compound & space group & system & functional & remark & result & experiment \\
\hline
orthorhombic PtSi2 & Pnnm & - & DFT (r2SCAN) & - & G 80 GPa; elastic modulus 205 GPa & - \\
Nb4VNi4P4 & I4/m & (231) surface, slab: large & RPBE & - & C adsorption energy (RPBE) 1.62 eV; O adsorption energy (RPBE) -2.03 eV; DFT-RPBE ΔΔE_ads(C − O) 3.65 eV & - \\
BaIn2Se4 & Fddd & - & r2SCAN+rVV10 & - & incompressibility 32 GPa & - \\
orthorhombic La5Te3 & Pnma & - & DFT (r2SCAN) & the magnetic order is undecided & maximum local magnetic moment 0.12 Bohr magnetons; J_s 0.04 T; abs((N_↑ − N_↓)/(N_↑ + N_↓)) at E_F 7 % & - \\
pyrochlore O7V2Y2 & - & - & DFT (r2SCAN) & - & density 5.21 g/cm^3; energy above the convex hull of competing phases 49 meV/atom; cohesive energy 6.65 eV/atom; electronic DOS g(E_F) 0.09 per eV per atom & - \\
cubic Hf & Fm-3m & - & DFT (r2SCAN) & - & G 49 GPa; elastic modulus 128 GPa & Hf (hcp, P63/mmc): shear modulus = 54.2 GPa (293 K), Young's modulus = 143 GPa \\
trigonal CdGeO6Te & P312 & - & a hybrid's calculation of manganese's light (HSE06 ΔSCF on r2SCAN+U's structure, scaled to measurement) & - & photon energy of Mn(II) emission 2.361 eV & - \\
orthorhombic AlMnTa & Imma & (121) slab & DFT (r2SCAN) & on (121), with the saddle 0.51 eV below the gas & r²SCAN barrier height E_b for dissociative chemisorption of gaseous H2O 0.00 eV & - \\
Sc5BSe4 & I4/m & neutral Se vacancy & DFT (r2SCAN) & - & vacancy-induced change in total magnetic moment 0.00 Bohr magnetons & - \\
ZrCuSiAs & P4/nmm & - & DFT (r2SCAN) & - & magnetization M 0.00 μB/atom & - \\
cubic Al2Ni6Zr3 & Im-3m & B_i center & DFT (r2SCAN) & - & B binding energy (one added atom) 1.41 eV; volume change on inserting one B atom 4.3 Å³; difference in total cell magnetic moment (with minus without one interstitial B atom) 0.00 Bohr magnetons & - \\
tetragonal Al2GeTe & I-42d & - & hybrid DFT (HSE06) & - & theoretical electronic band gap 1.64 eV & - \\